DFT results

Formula, Symmetry, Case, Method, Remark, Result, expt.
marcasite-type OsSb2, -, "ε_[100] = +2%, uniaxial", HSE06@PBE, -, computed electronic band gap 0.64 eV, unstrained OsSb2 (Pnnm): band gap 0.2 eV
ordered LaCl1.5I1.5, "Amm2, #38", -, optB88-vdW, -, volume 32.6 Å³ per atom, -
vanadium carbide V4C, "Pm-3m, #221", -, MACE-MPA-0 (machine-learned potential), -, volume 12.6 Å³ per atom, -
niobium aluminum carbide Nb2Al3C4, "P6_3/mmc, #194", -, r²SCAN, -, ρ_calc 5.185 g/cm³; average nearest-neighbor distance 2.056 Å; lattice parameter a 3.289 Å; c lattice constant 21.52 Å; ⟨d⟩ from the Nb site to its 6 NNs 2.333 Å, -
HfTi3Si8, Imm2, +4.5% shear strain between [001] and [010], LDA (VWN), -, density of states within about 0.4 eV of the Fermi energy 0.300 states/eV per atom, -
face-centered cubic Au, -, -, PBEsol, -, density of states within about 0.2 eV of the Fermi energy 0.286 states/eV per atom; Fermi velocity averaged over the Fermi surface 13.36 10⁵ m/s; GH 25.43 GPa; Young's modulus (Voigt–Reuss–Hill average) 72.73 GPa; elastic constant C11 191.9 GPa; elastic constant C12 163.6 GPa, "shear modulus 28 GPa (fcc, polycrystal), Young's modulus 78 GPa (isotropic), C11 186 GPa (single crystal, 298 K, adiabatic), C12 161 GPa (single crystal, 298 K)"
Cu2NiSnSe4, I-4, +0.5% biaxial strain in the (110) plane, PET-OMat-S (machine-learned potential), -, energy relative to the unstrained structure 0.288 meV/atom; half-trace of the in-plane stress tensor (compression negative) 0.421 GPa, -
ordered Ga0.25Al0.75Sb0.5As0.5, "R3m, #160", -, PET-OMAD-S (machine-learned potential), -, lowest optical phonon frequency at Γ (imaginary shown as negative) 42.96 1/cm, -
Ti5C2N3, "R-3m, #166", -, PBE, doubtful: it includes the strain energy of another functional's geometry, formation enthalpy -1.56 eV/atom, -
sodium iron oxide NaFeO2, "C2/m, #12", ε_biax = +0.75% in the (001) plane, PET-OMat-S (machine-learned potential), -, volume 11.1 Å³ per atom, unstrained NaFeO2 (Pna21): volume 13.60 Å³/atom (diffraction)
KYS2, R-3m, -1.5% uniaxial strain along [1-100], MACE-MPA-0 (machine-learned potential), -, volume 26.1 Å³ per atom, "unstrained KYS2 (R-3m): volume 25.54 Å³/atom (293 K, diffraction)"
ordered In0.4Al0.6As0.2Sb0.8, "Imm2, #44", -, PBE0, -, computed electronic band gap 1.58 eV, -
Ru2PtNi, C2/m, -, MACE-MPA-0 (machine-learned potential), -, lowest optical phonon frequency at Γ (imaginary shown as negative) 90.81 1/cm, -
GeGa2Te4, "I-4m2, #119", -, PBE+rVV10L, -, density of states within about 0.2 eV of the Fermi energy 0.583 states/eV per atom, -
titanium aluminum nitride TiAl2N3, "Pmmn, #59", -, WC, -, density of states within about 0.4 eV of the Fermi energy 0.167 states/eV per atom, -
ZnSn5O6, Cm, -, MACE-MPA-0+D3(BJ) (machine-learned potential), without LO-TO splitting, highest-frequency Γ mode without LO–TO splitting 528 1/cm, -